Calculations on a two-dimensional crystal of HfSeTe (+2% biaxial strain in its plane) with r2SCAN meta-GGA (remark: doubtful) yield a VBM depth below vacuum of 5.21 eV.
Calculations on GaTaGe2 (space group P63mc) with DFT (PBE) yield a formation enthalpy of 0.33 eV/atom.
With DFT-LDA, we obtain for wurtzite GaN (space group P63mc) a minimum optical phonon frequency ω_min at the Γ point (imaginary modes negative) of 137.8 cm^-1.
With SCAN, we obtain for WC-type NbN (space group P-6m2) a N(E) within ~0.2 eV of EF of 0.088 states/eV per atom.
Calculations on monoclinic Zr3SiO8 (space group P2/m, no. 10) (at 10 GPa) with r2SCAN meta-GGA yield a cell volume per atom of 11.1 Å^3/atom.
With PET-OMAD-S (machine-learned potential), we obtain for orthorhombic ordered AgIn0.5Ga0.5Te2 (space group Fmm2, no. 42) (+2.4% uniaxial strain along [010]) a total energy per atom referenced to zero strain of 2.595 meV per atom and a uniaxial tensile stress (negative in compression) of 1.054 GPa.
Calculations on MgScAlO4 (space group R3m) with revTPSS yield a calculated band gap of 4.17 eV.
Calculations on cubic Au4NBr (space group P-43m, no. 215) with revPBE yield a minimum optical phonon frequency ω_min at the Γ point (imaginary modes negative) of 16.62 cm^-1.
Calculations on orthorhombic dihydrogen monoxide (space group C2221, no. 20) with LAK (remark: doubtful: it includes the strain energy of another functional's geometry) yield an energy relative to the I41/amd phase of 68.58 meV per atom.
Calculations on BaPaO3 (space group Pm-3m) with r2SCAN meta-GGA yield a magnetic moment of 0.20 Bohr magnetons per atom.
With DFT (PBEsol), we obtain for orthorhombic Al6NP5 (space group C222, no. 21) a cell volume per atom of 18.5 Å^3/atom.
When RuSb2 (Pnnm) is measured, the volume is 21.05 Å³/atom (diffraction). With PET-OMAD-S (machine-learned potential), we obtain for marcasite-type ruthenium diantimonide a cell volume per atom of 21.0 Å^3/atom.
With PET-OMAD-S (machine-learned potential), we obtain for rhombohedral ordered LiNb0.5Ta0.5Se3 (space group R-3, no. 148) a bulk modulus B of 46 GPa.
Experimentally, Zr3GeO8 (I-42m) has a volume of 10.91 Å³/atom (diffraction). Calculations on orthorhombic Zr3GeO8 (space group Amm2, no. 38) with DFT (PBE) yield a cell volume per atom of 11.4 Å^3/atom.
Calculations on rhombohedral cesium tribromogermanate (+2% biaxial strain in the (0001) plane) with GW (G0W0 from PBE) yield a calculated band gap of 2.83 eV.
With DFT (PBE), we obtain for orthorhombic CaTi2O5 (space group Pmmn, no. 59) (at 10 GPa) a cell parameter a of 3.655 Å, a cell parameter along the b axis of 11.35 Å, a c of 4.428 Å, a ρ of 3.902 g/cm³, a mean nearest-neighbour (NN) spacing of 1.882 Å and a minimum first-shell coordination distance d_min of Ti of 1.725 Å.